Computed values

TM run on 4H-silver, -2.4% strain applied along the [11-20] axis finished: density of states within about 0.2 eV of the Fermi level = 0.275 states/eV per atom, mean Fermi velocity = 13.48 10⁵ m/s, uniaxial stress, positive in tension = -2.849 GPa
r2SCAN run on Zn4Mg2Se4TeS (Cm, monoclinic) finished: theoretical band gap = 1.38 eV
PBEsol run on Ta2Nb3N5 (P-6m2) finished: elastic constant C33 = 826.6 GPa, elastic constant C44 = 242.5 GPa, Poisson's ratio (Hill average) = 0.220, longitudinal speed of sound in a polycrystal = 7.760 km/s, transverse speed of sound in a polycrystal = 4.651 km/s, elastic Debye temperature = 696.4 K
WC run on Sc3Ru2Pt (Cmmm, orthorhombic), with the lattice vectors of Sc3Ru2Ni finished: theoretical band gap = 0.00 eV
LDA run on scheelite-type barium tungstate finished: formation energy = -3.05 eV per atom [experiment: formation enthalpy -407 kcal/mol (298 K)]
PBEsol run on CrIn4 (Im-3m, cubic) (remark: without LO-TO splitting) finished: highest zone-center phonon frequency = 270 cm⁻¹
HSE06+D3(BJ) run on CdPbSeTe (P3m1, trigonal), with the lattice vectors of CdSnSeTe (remark: doubtful: the gap is so narrow that the bands may be crossed or inverted) finished: theoretical smallest direct gap = 0.193 eV
CHGNet 0.3.0 (machine-learned potential) run on Ca2Co3Au (R-3m, rhombohedral), -1% isotropic strain within the (10-10) plane finished: volume = 17.0 Å³ per atom
PET-OMat-S (machine-learned potential) run on Mg2PdAl (P6_3/mmc, hexagonal) (remark: without LO-TO splitting) finished: highest zone-center phonon frequency = 309 cm⁻¹
r2SCAN run on 2H-YCuO2, +1.6% isotropic strain within the (10-10) plane finished: lowest optical phonon at the zone centre (negative if imaginary) = 44.33 cm⁻¹, mean lattice thermal conductivity at 300 K = 22.04 W/(m K), lattice thermal conductivity across the c axis at 300 K = 18.23 W/(m K), lattice thermal conductivity along the c axis at 300 K = 29.66 W/(m K), mean lattice thermal conductivity at 300 K with a single isotope of each element = 22.43 W/(m K)
HSE06+D3(BJ) run on Ga4TeS3 (P3m1, trigonal) finished: formation energy = -0.67 eV per atom
GAM run on SnGeSi4 (I-4m2), +1.2% shear strain between [110] and [001] finished: energy relative to the unstrained cell = 0.686 meV/atom, shear stress = 0.796 GPa
HSEsol run on BaPd2Si (R-3m, rhombohedral) finished: volume = 21.9 Å³ per atom
PET-MAD-S 1.6+D3(BJ) (machine-learned potential) run on Cs2TaSCl5 (I4mm, tetragonal) (remark: without LO-TO splitting) finished: highest zone-center phonon frequency = 473 cm⁻¹
r2SCAN run on Sc3TiIr4 (P4/mmm, tetragonal) finished: volume = 16.2 Å³ per atom
HSE06 run on SrPt2Al9 (P6/mmm) finished: density of states within about 0.4 eV of the Fermi level = 0.291 states/eV per atom, shear modulus (Hill average) = 46.73 GPa, Young's modulus (Hill average) = 119.4 GPa, elastic constant C11 = 165.2 GPa, elastic constant C12 = 88.57 GPa, elastic constant C13 = 45.28 GPa
LDA run on NiAs-type AlAs (P63/mmc), +2.4% biaxial strain in the (0001) plane (remark: without LO-TO splitting) finished: highest zone-center phonon frequency = 408 cm⁻¹ [experiment: unstrained AlAs (zinc blende, F-43m): highest zone-centre phonon 363 cm⁻¹ (Raman)]
PBEsol run on NbMnIrNi (Pmmm, orthorhombic) finished: bulk modulus = 226 GPa
SCAN0 run on Cu2MgIn2Se5 (Cm) finished: theoretical smallest direct gap = 1.680 eV
optB88-vdW run on silver indium telluride (AgInTe2) (C2, monoclinic) finished: volume = 35.7 Å³ per atom [experiment: AgInTe2 (I-42d): volume 33.02 Å³/atom (diffraction)]
r2SCAN run on MnCo5P (P4/mmm, tetragonal) finished: net magnetic moment = 1.37 μB per atom
HSE06 run on RbKPo (I-4m2, tetragonal) finished: theoretical band gap = 2.24 eV
PBEsol run on ZnCdS2 (I-42d, tetragonal) (remark: without LO-TO splitting) finished: highest zone-center phonon frequency = 318 cm⁻¹
r2SCAN run on thallium cobalt trichloride (TlCoCl3) (P6_3/mmc, hexagonal), under biaxial strain of -2.4% in the (10-10) plane, other dimensions fixed finished: net magnetic moment = 0.60 μB per atom
PBEsol run on Zr5Sn (Cmmm, orthorhombic) finished: lowest optical phonon at the zone centre (negative if imaginary) = 93.59 cm⁻¹
HSE06+D3(BJ) run on ScIn3O4Cl2Br2 (Fmm2) finished: bulk modulus = 41 GPa
HSE06 run on Tl2H2IBr3 (Fmm2, orthorhombic) (remark: doubtful: it includes the strain energy of another functional's geometry) finished: energy of mixing from TlHBr2 and TlHI2 in the I4/mcm structure = 0.547 meV/atom
r2SCAN run on α-cristobalite silica, +2% strain applied along the [001] axis finished: volume = 14.7 Å³ per atom [experiment: unstrained SiO2 (P41212): volume 14.27 Å³/atom (diffraction)]
SCAN+rVV10 run on MoNi3 (I4/mmm, tetragonal), with the lattice vectors of MoPt3 finished: net magnetic moment = 0.13 μB per atom
r2SCAN+SOC run on CsB3S5 (P1, triclinic) finished: mean electron effective mass = 1.11 electron masses
rev-vdW-DF2 run on Lu3TlC (Pm-3m, cubic) finished: volume = 21.3 Å³ per atom
PBEsol on HSE06 bands + spin-orbit coupling run on indium monotelluride (InTe) (R-3m, rhombohedral), -2.4% isotropic strain within the (0001) plane (remark: doubtful) finished: electron mobility at 300 K (mean over directions) = 260.1 cm²/(V s), electron mobility at 300 K (in the strained plane, on average) = 220.2 cm²/(V s), electron mobility at 300 K (normal to the strained plane) = 340.1 cm²/(V s), hole mobility at 300 K (mean over directions) = 210.5 cm²/(V s), hole mobility at 300 K (in the strained plane, on average) = 82.00 cm²/(V s), hole mobility at 300 K (normal to the strained plane) = 467.6 cm²/(V s) [experiment: unstrained InTe (I4/mcm): hole mobility 150 cm²/(V s)]